DFT results

Mg2BiSb3O12 (space group Cmm2, no. 35), neutral missing magnesium atom (site 1 of 2), 36-atom cell
functional: PBEsol+D3(BJ)
remark: doubtful: the moment doesn't fit the electron count, so bands are partly filled on this k-mesh
total spin magnetic moment of the cell: 0.986 μ_B
maximum local spin moment: 0.377 μ_B

MgAl2O4 (space group R3m), Hg substituting for Al (4-fold site), 1 in 8
functional: DFT (r2SCAN)
total spin magnetic moment of the cell: 1 μ_B
maximum local spin moment: 0.246 μ_B

gallium antimonide GaSb, (10-10)-oriented film, about 8 Å thick
functional: DFT-PBEsol
ionization potential (IP): 4.56 eV

zinc-blende ZnSe (space group F-43m), (110) surface, 12.0 Å film
functional: HSE06@PBE
EA: 3.66 eV
lab value: electron affinity = 4.12 eV ((110) face, photoemission ionisation energy minus band gap)

potassium platinum fluoride K2PtF6 (space group P-3m1, no. 164), oxygen substitutional on fluorine, 16.7% O
functional: DFT-PBEsol
total spin magnetic moment of the cell: 1 μ_B
maximum local spin moment: 0.380 μ_B

(100) intermetallic NiFe surface (space group C2, no. 5), 6.0 Å film
functional: PET-OMat-S (machine-learned potential)
surface energy σ: 2.03 J m⁻²

(11-20) In2AsSb surface (space group P3m1, no. 156), 4.5 Å film
functional: DFT-PBE
ionization potential (IP): 5.12 eV

GaAlPAs (space group Pmm2, no. 25), neutral missing phosphorus atom (site 2 of 3), 24-atom cell
functional: DFT-PBEsol
remark: doubtful: the cells may differ in a second way, such as a distortion that only some of them made, so their differences needn't come from the stated change
calculated maximum bandgap in the neighbourhood of the Fermi energy: 0.213 eV

Bi2InSbTe3Se3 (space group Cm, no. 8), two-dimensional (2D) nanosheet, 1 layer
functional: r2SCAN+rVV10
remark: doubtful
EA: 4.63 eV

PtNi3 (space group C2/m), (100) surface, 8.5 Å film
functional: DFT-PBEsol
net spin moment: 0.64 μ_B/atom

cerussite (PbCO3), (010)-oriented surface, 5.2 Å film
functional: DFT-PBEsol
ionization potential (IP): 6.67 eV

SnGeSi (space group P3m1, no. 156), neutral missing germanium atom (next to 4 Si), 24-atom cell, from the pure elements
functional: DFT (r2SCAN)
formation energy: 2.07 eV